formula, symmetry, system, method, result, experimental value
Ta4AlB10, P6/mmm, "Ti_Ta defect (site 1 of 2), with 25% titanium", DFT-r2SCAN, "lattice parameter a 3.048 Å; lattice parameter c 16.59 Å; ⟨dNN⟩ (dopant site, 12-fold coordination) 2.391 Å; relative change in volume per atom -1.404 %", -
CaZn, P6_3/mmc, -, DFT-r2SCAN, lattice parameter a 4.377 Å; lattice parameter c 13.86 Å, -
CaAuZn2, Cmcm, -, DFT-r2SCAN, lattice parameter a 4.515 Å; lattice constant b 10.00 Å; lattice parameter c 6.869 Å; theoretical density 7.875 g/cm3; average nearest-neighbour interatomic distance 2.702 Å; smallest interatomic separation 2.583 Å, -
InBi, P4/nmm, "Re substituting for In, 1 in 16", DFT-PBEsol, "lattice parameter a 4.806 Å; lattice parameter c 5.093 Å; ⟨dNN⟩ (dopant site, 12-fold coordination) 3.366 Å; relative change in volume per atom 0.696 %", -
rhombohedral β-CuCNS, -, "Se_C defect, with 25% selenium", DFT-r2SCAN, lattice parameter a 3.815 Å; lattice parameter c 16.55 Å; ⟨dNN⟩ at the dopant site 1.668 Å; relative change in volume per atom 3.133 %, -
Sc2Ag2C, -, "thin film exposing the (11-20) face, thickness ≈ 10 Å, indices referred to the ordered cell", DFT-PBEsol, lattice parameter a 5.617 Å; lattice constant b 9.377 Å; average nearest-neighbour interatomic distance 2.383 Å; vertical distance between the top and bottom atoms 8.161 Å, -
CrB-type ZrAl, Cmcm, -, DFT-r2SCAN, lattice parameter a 3.370 Å; lattice constant b 10.90 Å; lattice parameter c 4.274 Å, "a = 3.353, b = 10.866, c = 4.266 Å (on the paper's own axes)"
C54 TiSi2, Fddd, "Be substituting for Si, 1 in 24", DFT-r2SCAN, "lattice parameter a 4.772 Å; lattice constant b 8.207 Å; lattice parameter c 8.532 Å; ⟨dNN⟩ (dopant site, 10-fold coordination) 2.623 Å; relative change in volume per atom -0.253 %", -
Ga2Te5 (digallium pentatelluride), I4/m, -, DFT-r2SCAN, lattice parameter a 8.139 Å; lattice parameter c 6.916 Å, "a = 7.913, c = 6.848 Å (tetragonal)"
Nb2Mo4IrAl, Pm, -, DFT-r2SCAN, lattice parameter a 5.008 Å; lattice constant b 5.018 Å; lattice parameter c 5.051 Å, -
RbLiCrO4, P6_3, "F_O defect (5-fold site), site fraction 1/24", DFT-r2SCAN, lattice parameter a 5.381 Å; lattice parameter c 9.170 Å; ⟨dNN⟩ at the dopant site 1.822 Å; relative change in volume per atom 0.419 %, -
ScAl2GaO6, R3, "Sn_Al defect (site 2 of 2), site fraction 1/8", DFT-r2SCAN, "lattice parameter a 5.046 Å; lattice parameter c 13.49 Å; ⟨dNN⟩ (dopant site, 6-fold coordination) 2.191 Å; relative change in volume per atom 3.544 %", -